According to PBEsol, Al4N3P (space group P3m1) has a volume of 12 Å³ per atom.
According to PBEsol, Mn2BaAs2 (space group No. 139) has a volume of 21 Å³ per atom.
According to MACE-MPA-0 (machine-learned potential), BiLa3O4Cl4 (space group No. 107) has a volume of 20 Å³ per atom.
At the vdW-DF-cx level, rock-salt LaAs (space group No. 225) (+4.5% biaxial strain in the (001) plane) shows a volume of 31 Å³ per atom. When unstrained LaAs (Fm-3m) is measured, the volume is 28.72 Å³/atom (diffraction).
According to PBEsol, YAgTe2 (space group P-421m) (+1% uniaxial strain along [110]) has a volume of 28 Å³ per atom.
At the PET-OMat-S (machine-learned potential) level, LuMn6Sn4Ge2 (space group P6/mmm) shows a volume of 16 Å³ per atom.
At the LDA level, Si5C7 (space group No. 38) (at 0.5 GPa) shows a volume of 12 Å³ per atom.
At the PET-MAD-S 1.6+D3(BJ) (machine-learned potential) level, InGaZnO4 (space group R3m) (+1.6% uniaxial strain along [11-20]) shows a volume of 12 Å³ per atom.
At the PBE level, HfNbGeO6 (space group Imm2) shows a volume of 11 Å³ per atom.
At the r²SCAN level, Te-I shows a volume of 36 Å³ per atom. In experiments on it, the volume is 33.77 Å³/atom (diffraction).
According to PBE+U, Mn2GdSrO6 (space group No. 65) has a volume of 12 Å³ per atom.
According to LDA, D022 Al3Ta has a volume of 15 Å³ per atom. Experimentally, Al3Ta (I4/mmm) has a volume of 15.75 Å³/atom (293 K, diffraction).
At the LDA level, β1-Ni3Si shows a volume of 10 Å³ per atom.
According to PBEsol, Zr3SiO8 (space group No. 215) (+3.6% uniaxial strain along [110]) has a volume of 11 Å³ per atom.
At the r²SCAN level, t-HfO2 (at 20 GPa) shows a volume of 10 Å³ per atom. In experiments on HfO2 (P21/c) at ambient pressure, the volume is 11.53 Å³/atom (diffraction).
According to LDA, wurtzite AlSb (space group No. 186) has a volume of 28 Å³ per atom. Experiment gives AlSb (F-43m) a volume of 28.86 Å³/atom (diffraction).
According to PET-OMat-S (machine-learned potential), GdLaPd4 (space group F-43m) (+1% biaxial strain in the (001) plane) has a volume of 20 Å³ per atom.
At the PBE level, Li2IrIn (space group F-43m) (at 5 GPa) shows a volume of 15 Å³ per atom. In experiments on Li2IrIn (Fm-3m) at ambient pressure, the volume is 17.01 Å³/atom (diffraction).
At the PBE+U level, Eu4LiSb2 (space group No. 122) shows a volume of 35 Å³ per atom.
At the SCAN level, In2Ga2N3As (space group Pm) shows a volume of 16 Å³ per atom.
At the PBEsol level, Ag2CuPb (space group Pmn21) shows a volume of 18 Å³ per atom.
According to r²SCAN, AlTa6SiC4 (space group No. 187) has a volume of 13 Å³ per atom.
According to MACE-MPA-0 (machine-learned potential), ordered Ta0.5Nb0.5N (space group No. 156) has a volume of 13 Å³ per atom.
At the PBE level, Fe3Y3Sb4 (space group No. 43) shows a volume of 22 Å³ per atom.